Computed values

- Ga2TeSe in Cm, +4.5% shear, axes [100] and [010]: PBE+D3(BJ) mean nearest-neighbour distance 2.532 Å, shortest Te nearest-neighbour distance 2.669 Å, maximum first-shell bond length around tellurium 2.715 Å
- Sr2CoMnO5 in P4/mmm, +2.4% uniaxial deformation along [001]: DFT-PBE cell volume per atom 12.8 Å3/atom
- selenium in P3121: DFT (LDA) C33 118.5 GPa, C44 47.93 GPa, Hill-averaged Poisson ratio 0.234; vs expt.: C33 74.1 GPa, C44 14.8 GPa (trigonal, single crystal, 298 K), Poisson's ratio 0.27 (from measured elastic constants, ultrasonic)
- Cr2ZrCN2 in I4mm, -1.2% biaxial strain in the (001) plane: DFT-r2SCAN ε_zz (z normal to the (001) plane) 0.501 %
- BiAlO3 in R3m, -1.5% biaxial strain in the (0001) plane: DFT-PBEsol electron effective mass 0.29 m_e
- BC2P in Pmm2: MS2 calculated bandgap 0.58 eV
- cuprous selenide in Pn-3m, at 4.5 gigapascals: DFT-PBEsol cell volume per atom 21.3 Å3/atom; vs expt.: Cu2Se (F-43m) at ambient pressure: volume 16.60 Å³/atom (diffraction)
- CoSe in P63/mmc, at 8 GPa: DFT-PBEsol cell volume per atom 13.3 Å3/atom; vs expt.: CoSe (P63/mmc) at ambient pressure: volume 15.12 Å³/atom (diffraction)
- Hf2ZrSe6 in P-3m1, (0001) biaxial strain, ε = +1.6%: rev-vdW-DF2 calculated bandgap 0.38 eV
- chalcopyrite lithium indium telluride: DFT-PBE cell volume per atom 33.9 Å3/atom
- PdFe in Pm-3m: DFT-PBE (remark: not the ground state) net magnetic moment μ 1.72 μ_B/atom; vs expt.: PdFe (alloy, Fm-3m): saturation moment per atom 1.685 μB (magnetic induction)
- WMoN2 in Imm2, +1% uniaxial deformation along [100]: DFT-PBE density of electronic states g(E) within roughly 0.2 eV on either side of the Fermi level 0.539 states/eV per atom, average Fermi velocity 5.705 10⁵ m/s, elastic strain energy 1.610 meV atom⁻¹, σ (uniaxial, tension positive) 5.119 GPa
- MgV2O4 in I41/amd, (001) biaxial strain, ε = +1%: DFT-PBEsol net magnetic moment μ 0.00 μ_B/atom
- WMo in Ama2: DFT-PBE cell volume per atom 16.1 Å3/atom
- Pt3TeSSe4, atomically thin sheet, uniaxially strained by +1.6% along a shortest lattice vector: HSE06@PBE (remark: doubtful) EA 4.41 eV
- CuAlTi2O6 in R3, (0001) biaxial strain, ε = -2.25%: PET-MAD-S 1.6 (machine-learned potential) cell volume per atom 9.5 Å3/atom